Within DFT-PBE, TaSiC2 (space group #186) is found to have a frequency of the lowest Γ-point optical mode (negative values denote imaginary frequencies) of 65.50 cm-1.
Within DFT-PBE, wurtzite ZnTe (space group P63mc) is found to have a volume of 29.6 Å³ per atom. Experiment gives ZnTe (P63mc) a volume of 27.59 Å³/atom (diffraction).
Within HSE06@PBE, InAlS3 (space group #167) is found to have a calculated smallest valence-to-conduction band gap at the same k-point of 2.294 eV.
Within DFT-r2SCAN, C3Si (space group #115) is found to have a Debye temperature derived from elastic moduli of 1493 K.